Formula & Space group & Case & measured & Method & Computed band gap Eg [eV] \\
\hline
Cd7S4Te3 & Imm2 & - & - & r2SCAN & 1.0 \\
SiP & C2/m & [010] axis strained uniaxially by -1.5% & unstrained SiP (Cmc21): band gap 1.71 eV & HSE06+D3(BJ) & 1.2 \\
K3H3Br2ClI3 & P1 & - & - & PBE0 & 5.6 \\
GaNaTe2 & I-42d & - & - & SCAN & 1.8 \\
MoP2 & Cmc21 & +4.5% shear deformation between [001] and [010] & unstrained MoP2 (orthorhombic Cmc21): band gap 0 eV (metallic, no gap) & HSE06 & 0.0 \\
BiYNa2Te4 & P2/m & +2% (100) biaxial strain, out-of-plane dimension fixed & - & evGW@r2SCAN & 2.1 \\
NiPdScMg & F-43m & - & - & LDA & 0.0 \\
Zr2TiPt3GeSi2 & Imm2 & - & - & GW (G0W0 from r2SCAN) & 1.6 \\
Zn2CuPd3 & P4/mmm & - & - & HSE12s & 0.0 \\
Mg2Ca6O & Fm-3m & - & - & PBEsol & 0.0 \\
VGeP & P4/nmm & - & - & LDA & 0.0 \\
AlSiSe & R-3m & on the lattice of AlSiS & - & rev-vdW-DF2 & 0.9 \\